First-principles data

zircon-type neodymium vanadate by HSE06 (remark: 4f levels left out) → computed E$_{g}$^dir 4.53 eV, computed energy gap including spin-orbit interaction 4.52 eV [experimental value: band gap = 3.72 eV (optical absorption), optical gap = 3.72 eV (zircon, single crystal, 298 K, direct, optical absorption)]
rhombohedral LaCsTe$_{2}$ [#166] by HSE06 → computed E$_{g}$^dir 2.73 eV, computed energy gap including spin-orbit interaction 1.91 eV
rhombohedral calcium stannate [#148] by HSE06 → computed E$_{g}$^dir 5.08 eV, computed energy gap including spin-orbit interaction 4.80 eV [experimental value: band gap = 4.4 eV (powder, optical absorption)]
trigonal IrNiCl$_{6}$ [#163] by HSE06 → computed E$_{g}$^dir 0.63 eV
cubic Ca$_{3}$Al$_{3}$GeTaO$_{12}$ [#206] by HSE06 → computed E$_{g}$^dir 6.01 eV, density ρ 4.70 g/cm³, E$_{hull}$ (compound itself excluded from the hull) 8 meV/atom
tetragonal ZnGeTeO$_{6}$ [#102] by HSE06 → computed E$_{g}$^dir 2.75 eV, computed energy gap including spin-orbit interaction 2.76 eV, density ρ 6.43 g/cm³, E$_{hull}$ (compound itself excluded from the hull) 13 meV/atom
monoclinic HgY$_{2}$O$_{4}$ [#12] by HSE06 → computed E$_{g}$^dir 3.96 eV, computed energy gap including spin-orbit interaction 3.85 eV, density ρ 7.09 g/cm³, E$_{hull}$ (compound itself excluded from the hull) -5 meV/atom
rhombohedral Sn$_{2}$Ge$_{3}$Te$_{5}$ [#160] by HSE06 → computed E$_{g}$^dir 0.55 eV